compound & symmetry & system & theory & remark & result & lab value \\
\hline
Co1 Fe1 Ga1 V1 & F-43m & -1.6% [001] uniaxial strain & r2SCAN & doubtful & net spin moment 0.3 Bohr magnetons per atom & - \\
vacancy-ordered double perovskite Rb2SnCl6 & Fm-3m & - & WC & - & computed smallest valence-to-conduction band gap at the same k-point 2.012 eV & optical gap = 4.42 eV (powder, diffuse reflectance) \\
Ag1 Cr1 Sc2 & P4/mmm & - & SevenNet-0 (machine-learned potential) & - & Voigt–Reuss–Hill shear modulus 14.44 GPa; Hill-averaged Young's modulus 40.83 GPa; elastic constant C11 131.1 GPa; elastic constant C12 69.53 GPa; elastic constant C13 59.65 GPa; elastic constant C33 88.16 GPa & - \\
Co1 Pd5 Pt2 & I4/mmm & FM & PBEsol+SOC & - & DOS near E_F (about ±0.4 eV) 1.441 states/eV per atom; largest atomic spin magnetic moment 2.132 Bohr magnetons; maximum absolute local orbital moment 0.148 Bohr magnetons & - \\
VPtS2Se2 & Pm & - & rev-vdW-DF2 & - & DOS near E_F (about ±0.2 eV) 0.371 states/eV per atom; spin polarization P close to the Fermi level 67.53 %; largest atomic spin magnetic moment 1.039 Bohr magnetons & - \\
Co2 Ga3 & P-3m1 & - & SevenNet-0 (machine-learned potential) & - & cell volume per atom 14 Å³ per atom & - \\
Ca1 O2 Pb1 S2 Zn2 & P3m1 & - & HSE06 & - & computed smallest valence-to-conduction band gap at the same k-point 3.404 eV & - \\
C3H9ClPb & P21/m & at 4 GPa & HSE06+D3 & - & CBM effective mass 0.72 mₑ & - \\
C3S8 & P-1 & - & PET-OMat-S+D3(BJ) (machine-learned potential) & - & E_form 0.1 eV atom⁻¹ & - \\
Co8 Mn1 W3 & P-4m2 & - & HSE06 & - & computed E_g 0.0 eV & - \\
Hg2 Sb2 Zn1 & P3m1 & (0001) in-plane biaxial strain of +1% & r2SCAN & - & cell volume per atom 26 Å³ per atom & - \\
VNbCN & C2/m & at 3 GPa & LDA & - & DOS near E_F (about ±0.2 eV) 0.392 states/eV per atom & - \\